{"compound": "B2 RuAl", "space_group": "Pm-3m", "system": "-1% biaxial strain in the (110) plane", "method": "r²SCAN", "e-ph coupling constant": 0.376, "conduction-electron mean free path at 300 K [nm]": 9.166}
{"compound": "infinite-layer LaNiO2", "method": "r²SCAN", "N(E) within ~0.4 eV of E_F [states/eV per atom]": 0.132, "electron spin polarization in an energy window around E_F [%]": 46.61, "maximum local spin moment [μB]": 0.926}
{"compound": "Ga5Al3As8", "space_group": "R3m", "method": "r2SCAN+rVV10", "remark": "doubtful: it includes the strain energy of another functional's geometry", "formation energy from the elements [eV/atom]": -0.5}
{"compound": "Sr2IrRhN2", "space_group": "Pmmm", "method": "rMS-RPBEl", "calculated bandgap [eV]": 0.0}
{"compound": "Cd2PtAg", "space_group": "P4/mmm", "method": "GGA-PBEsol", "electrical resistivity at 300 K [micro-ohm cm]": 5}
{"compound": "TaAlSi", "space_group": "Fdd2", "method": "SOGGA", "calculated bandgap [eV]": 0.0}
{"compound": "Mn4InAl", "space_group": "Cmmm", "method": "GGA-PBEsol", "volume [Å3/atom]": 12}
{"compound": "Ta2Ru3", "space_group": "I4/mmm", "method": "r²SCAN", "ρ_0 × λ (∥ c) [10⁻¹⁶ Ω m²]": 47.13}
{"compound": "zinc blende ZnS", "space_group": "F-43m", "system": "-2% uniaxial strain parallel to [001]", "method": "GGA-PBEsol", "volume [Å3/atom]": 19, "observed": "unstrained ZnS (F-43m): volume = 20.51 Å³/atom (diffraction)"}
{"compound": "BeZn3SeTe3", "space_group": "Cm", "method": "PET-OMAD-S (machine-learned potential)", "shear modulus (VRH average) [GPa]": 26.54, "VRH Young's modulus [GPa]": 68.39, "ν_H": 0.288, "v_L (polycrystal) [km s⁻¹]": 4.019, "transverse acoustic velocity v_T in polycrystalline form [km s⁻¹]": 2.192, "Debye temperature derived from elastic moduli [K]": 248.7}
{"compound": "SrNi2Si2N", "space_group": "I4/mmm", "system": "+2% uniaxial strain parallel to [100]", "method": "GGA-PBEsol", "N(E) within ~0.2 eV of E_F [states/eV per atom]": 0.331, "strain energy [meV atom⁻¹]": 1.975, "stress along the uniaxial loading direction (positive for tension) [GPa]": 2.314}
{"compound": "Mg2CdZnO4", "space_group": "R-3m", "system": "+1% uniaxial strain parallel to [0001]", "method": "GGA-PBEsol", "volume [Å3/atom]": 10}
{"compound": "ScIn2Ga2N5", "space_group": "Imm2", "method": "GGA-PBEsol", "frequency of the lowest Γ-point optical mode (negative values denote imaginary frequencies) [cm-1]": 78.74}
{"compound": "CsBe4P2As", "space_group": "P4/mmm", "method": "PET-MAD-S 1.6 (machine-learned potential)", "remark": "without LO-TO splitting", "highest Γ-point phonon frequency [cm-1]": 574}
{"compound": "VNbP2", "space_group": "Pmc21", "method": "GGA-PBEsol", "N(E) within ~0.2 eV of E_F [states/eV per atom]": 0.409, "shear modulus (VRH average) [GPa]": 116.4, "VRH Young's modulus [GPa]": 284.0, "ν_H": 0.220, "v_L (polycrystal) [km s⁻¹]": 7.382, "transverse acoustic velocity v_T in polycrystalline form [km s⁻¹]": 4.425}
{"compound": "B-type Y2O3", "system": "+0.75% uniaxial strain parallel to [100]", "method": "DFT-LDA", "calculated bandgap [eV]": 3.9, "observed": "unstrained Y2O3 (Ia-3): band gap = 5.6 eV (approximate value)"}